Computed values

cubic AlRuMnTi (space group F-43m, No. 216) was studied in rev-vdW-DF2 (remark: doubtful: it includes the strain energy of another functional's geometry), where its formation energy equals -0.51 eV per atom.
Within DFT (LDA), hexagonal Ni6MgAs3P (space group P-6m2, No. 187) (remark: doubtful: it includes the strain energy of another functional's geometry) is found to have a formation energy of -0.40 eV per atom.
La8P4SeS2 (space group C2/m) was studied in DFT-r2SCAN, where its formation energy equals -1.96 eV per atom.
trigonal TiSn2Se6 (space group P-31m, No. 162) was studied in DFT (LDA) (remark: doubtful: it includes the strain energy of another functional's geometry), where its formation energy equals -0.52 eV per atom.
Within r2SCAN+SOC, monoclinic BaN3Cl (space group P21/m, No. 11) (remark: doubtful: it includes the strain energy of another functional's geometry) is found to have a formation energy of -1.07 eV per atom.
Within DFT (LDA), monoclinic Zr6Hf2SiCN4 (space group C2, No. 5) (remark: doubtful: it includes the strain energy of another functional's geometry) is found to have a formation energy of -1.49 eV per atom.
monoclinic Ru3Sr2O8 (space group C2/m, No. 12) was studied in DFT-PBEsol (remark: doubtful), where its formation energy equals -1.65 eV per atom.
Within MACE-MPA-0 (machine-learned potential), K2SrPbGe2O7 (space group P3) is found to have a formation energy of -1.94 eV per atom.
cubic Sb5Se8 (space group F-43m, No. 216) was studied in MACE-MPA-0 (machine-learned potential), where its formation energy equals -0.23 eV per atom.
tetragonal Sn2YMg (space group I4/mmm, No. 139) was studied in DFT-r2SCAN, where its formation energy equals -0.45 eV per atom.
Within r2SCAN+SOC, orthorhombic GeSi3C3Sn (space group Amm2, No. 38) is found to have a formation energy of 0.22 eV per atom.
monoclinic SnPd2BaSb (space group P21/m, No. 11) was studied in PET-OMat-S (machine-learned potential), where its formation energy equals -0.76 eV per atom.
Within rVV10, a sheet of V2Sn2S5Se3 (space group Cm) (1 layer) is found to have a formation energy of -0.48 eV per atom.
tetragonal CuAu5Mg4 (space group P4/mmm, No. 123) was studied in DFT-r2SCAN, where its formation energy equals -0.50 eV per atom.
An isolated sheet of rhombohedral Hf3SSe2Te3 (space group R3, No. 146) (1-layer slab) was studied in DFT (LDA) (remark: doubtful: it includes the strain energy of another functional's geometry), where its formation energy equals -1.06 eV per atom.
Within PBEsol+D3(BJ), monoclinic ordered Cu2Cd0.5Hg0.5SiO4 (space group Pm, No. 6) (remark: doubtful: it includes the strain energy of another functional's geometry) is found to have a formation energy of -1.31 eV per atom.
Within optPBE-vdW, rhombohedral Al2In2Sc3N7 (space group R-3m, No. 166) (remark: doubtful: it includes the strain energy of another functional's geometry) is found to have a formation energy of -1.14 eV per atom.
An isolated sheet of rhombohedral SbSe2 (space group R-3m, No. 166) (1-layer slab) was studied in PET-OMat-S (machine-learned potential) (remark: doubtful: it includes the strain energy of another functional's geometry), where its formation energy equals -0.14 eV per atom.
trigonal Mg2SrH6 (space group P-31m, No. 162) was studied in DFT-r2SCAN, where its formation energy equals -0.39 eV per atom.
Within DFT-PBEsol, orthorhombic ordered Ta0.5Nb0.5Ni (space group Imma, No. 74) is found to have a formation energy of -0.21 eV per atom.
orthorhombic Al4Bi2O9 (space group Pbam, No. 55) was studied in LAK (remark: doubtful: it includes the strain energy of another functional's geometry), where its formation energy equals -2.73 eV per atom.
Mg2Co2Si (space group P4/mbm) was studied in MACE-MPA-0 (machine-learned potential), where its formation energy equals -0.18 eV per atom.
Within DFT-HSE06, triclinic GaAlZnSeTe3 (space group P1, No. 1) is found to have a formation energy of -0.62 eV per atom.
Measurements on Pd3Zr (P63/mmc) find a formation enthalpy of -338 kJ/mol. Within DFT-r2SCAN, Ni3Ti-type Pd3Zr is found to have a formation energy of -0.86 eV per atom.